DFT results

When a neutral In vacancy in InGaO3 (space group R32) (40-atom cell) is calculated with rVV10, the theoretical maximum gap around the Fermi energy is 1.415 eV and the theoretical highest occupied to lowest unoccupied eigenvalue gap is 0.033 eV. Measurements on undoped InGaO3 (β-Ga2O3 type, C2/m) find a band gap of 3.3 eV (approximate). We ran PBE on As replacing Te (site 4 of 6) in a sheet of Bi₃SbTe₆ (1 in 12) (remark: doubtful: the moment doesn't fit the electron count, so bands are partly filled on this k-mesh) and found that its theoretical maximum gap around the Fermi energy is 0.643 eV and its theoretical highest occupied to lowest unoccupied eigenvalue gap is 0.000 eV. When C replacing N in ScGa₂AlN₄ (space group #111) (25% C) is calculated with PBE0 (remark: doubtful), the theoretical maximum gap around the Fermi energy is 2.379 eV. When Ga replacing Si (site 1 of 2) in YSi₂NbO₈ (space group #119) (25% Ga) is calculated with HSE06, the theoretical maximum gap around the Fermi energy is 3.317 eV, the theoretical highest occupied to lowest unoccupied eigenvalue gap is 0.000 eV, the total spin moment per cell is 1 Bohr magnetons and the largest local magnetic moment (spin contribution) is 0.134 Bohr magnetons. When Cl replacing Te (site 4 of 6) in ordered Cd₀.₅Zn₀.₅Te (space group #25) (8.33% Cl) is calculated with PBE, the theoretical maximum gap around the Fermi energy is 0.655 eV and the theoretical highest occupied to lowest unoccupied eigenvalue gap is 0.000 eV. When neutral W on the Mo site in ordered W₀.₅Mo₀.₅S₂ (space group #187) (24-atom cell) is calculated with PBE0@PBE, the theoretical maximum gap around the Fermi energy is 2.005 eV and the theoretical highest occupied to lowest unoccupied eigenvalue gap is 2.005 eV. Measurements on undoped W0.5Mo0.5S2 (alloy, P63/mmc) find a band gap of 1.4 eV (photoluminescence at ambient conditions). When a neutral vacancy on the N sublattice in Ca₂NH (space group #164) (36-atom cell) is calculated with PBEsol, the theoretical maximum gap around the Fermi energy is 0.856 eV and the theoretical highest occupied to lowest unoccupied eigenvalue gap is 0.000 eV. We ran PW91 on Sn replacing Al in ordered Ga₀.₅Al₀.₅N (space group #156) (1 in 9) and found that its theoretical maximum gap around the Fermi energy is 2.435 eV and its theoretical highest occupied to lowest unoccupied eigenvalue gap is 0.000 eV. We ran PBE+D3(BJ) on InGa3Se3S (space group P3m1) and found that its theoretical maximum gap around the Fermi energy is 0.725 eV and its theoretical highest occupied to lowest unoccupied eigenvalue gap is 0.725 eV. We ran PBEsol on InGaAlSb₃ (space group #8) and found that its theoretical maximum gap around the Fermi energy is 0.268 eV and its theoretical highest occupied to lowest unoccupied eigenvalue gap is 0.268 eV. We ran HSE06@PBE on HfSn₂S₅Se (space group #156) and found that its theoretical maximum gap around the Fermi energy is 1.542 eV and its theoretical highest occupied to lowest unoccupied eigenvalue gap is 1.542 eV. We ran PBE0@PBE on P substituting for N (site 6 of 6) in InAlN2 (space group Cm) (1 in 18) and found that its theoretical maximum gap around the Fermi energy is 2.318 eV and its theoretical highest occupied to lowest unoccupied eigenvalue gap is 2.318 eV. In experiments on Al0.5In0.5N (alloy, wurtzite, P63mc), the optical gap is 2.56 eV (film, sputtered on sapphire, degenerate n-type 10^20-10^21 cm-3, Burstein-Moss shifted). When a neutral Sn-on-Mg antisite in MgZnSn2O6 (space group R3) (40-atom cell) is calculated with PBEsol, the theoretical maximum gap around the Fermi energy is 1.460 eV and the theoretical highest occupied to lowest unoccupied eigenvalue gap is 0.588 eV. We ran PBEsol on Ba replacing K in K₂MnS₂ (space group #72) (12.5% Ba) and found that its theoretical maximum gap around the Fermi energy is 0.617 eV and its theoretical highest occupied to lowest unoccupied eigenvalue gap is 0.026 eV. When Y replacing La in hexagonal La₂O₃ (1 in 12) is calculated with r2SCAN, the theoretical maximum gap around the Fermi energy is 4.276 eV and the theoretical highest occupied to lowest unoccupied eigenvalue gap is 4.276 eV. When undoped La2O3 (P-3m1) is measured, the band gap is 5.4 eV. We ran GFN1-xTB (tight binding) on a neutral Mo-on-W antisite in WMoSe4 (space group Pmma) (24-atom cell) and found that its theoretical maximum gap around the Fermi energy is 1.170 eV and its theoretical highest occupied to lowest unoccupied eigenvalue gap is 1.170 eV. Measurements on Mo0.5W0.5Se2 (monolayer, P63/mmc) find an optical gap of 1.65 eV (monolayer, 12 K, photoluminescence).